How well do first-principles methods describe GdFeO3-type YTiO3?

Net moment: lab: 0.166 μB (saturation moment per atom, single crystal); 0.16 μB (saturation moment per atom, orthorhombic GdFeO3-type perovskite, single crystal, magnetometry); 0.168 μB (saturation moment per atom, orthorhombic GdFeO3-type perovskite, single crystal, 5 K, SQUID magnetometry) | calculated: PBE0 0.2 μB/atom; GGA-PBEsol 0.198 μB/atom; r2SCAN+D4 0.2 μB/atom; revPBE 0.2 μB/atom; RPBE 0.2 μB/atom; rev-vdW-DF2 0.2 μB/atom; revPBE+D3 0.2 μB/atom; r²SCAN 0.2 μB/atom; HSEsol 0.2 μB/atom; PBE+D3 0.2 μB/atom; HSE 0.2 μB/atom; r2SCAN+U 0.2 μB/atom; SCAN 0.2 μB/atom; GGA-PBE 0.2 μB/atom
Volume: lab: 11.47 Å³/atom (127 K, diffraction); 11.55 Å³/atom (293 K, diffraction) | calculated: MACE-MPA-0 (machine-learned potential) 11.71 Å³/atom; revPBE 11.9 Å³/atom; PBE0 11.5 Å³/atom; LAK 11.83 Å³/atom; vdW-DF3-opt2 11.44 Å³/atom; r²SCAN 11.5 Å³/atom; RPBE 11.98 Å³/atom; GGA-PBEsol 11.27 Å³/atom; HSE06+D3 11.19 Å³/atom; r2SCAN+U 11.62 Å³/atom; DFT-LDA 10.92 Å³/atom; HSE 11.5 Å³/atom; r2SCAN+D4 11.43 Å³/atom; GGA-PBE 11.68 Å³/atom
Bulk modulus: lab: 163 GPa (GdFeO3-type perovskite, isothermal, from high-pressure compression) | calculated: GGA-PBE 183 GPa; PBE0 191 GPa; r²SCAN 194 GPa; HSE06+D3 203 GPa; HSE 190 GPa; DFT-LDA 214 GPa; B3LYP 171 GPa; PET-OMat, Reuss's bound at 300 K, on a structure that the potential relaxed and DFT didn't 173 GPa; r2SCAN+rVV10 199 GPa; PBE+D3 192 GPa; PBEsol, Reuss's bound at 300 K, on the crystal relaxed again in that 188 GPa; GGA-PBEsol 200 GPa; BEEF-vdW 175 GPa; LAK 187 GPa
Curie-Weiss temperature: lab: 33 K (magnetic susceptibility) | calculated: r2SCAN+U 76 K; r2SCAN fit to orders 187 K
Highest zone-center phonon (calculated without LO-TO splitting): lab: 650 cm⁻¹ (single crystal, 80 K, polarized Raman scattering) | calculated: PBE0 679 cm⁻¹; BEEF-vdW 503 cm⁻¹; HSE 675 cm⁻¹; revPBE+D3 536 cm⁻¹; DFT-LDA 589 cm⁻¹; MS2 622 cm⁻¹; B3LYP 651 cm⁻¹; r2SCAN+U, harmonic 643 cm⁻¹; GGA-PBE 507 cm⁻¹; LAK 611 cm⁻¹; r²SCAN 607 cm⁻¹; GGA-PBEsol 542 cm⁻¹; r2SCAN0 702 cm⁻¹; PBEsol, harmonic, on the crystal relaxed again in that 540 cm⁻¹
Static dielectric constant: lab: 17.7 (orthorhombic GdFeO3-type perovskite, single crystal, along b, 25 K, far-infrared spectroscopic ellipsometry); 13.6 (orthorhombic GdFeO3-type perovskite, single crystal, along a, 25 K, far-infrared spectroscopic ellipsometry); 13.7 (orthorhombic GdFeO3-type perovskite, single crystal, along c, 25 K, far-infrared spectroscopic ellipsometry) | calculated: PBEsol+U 19.7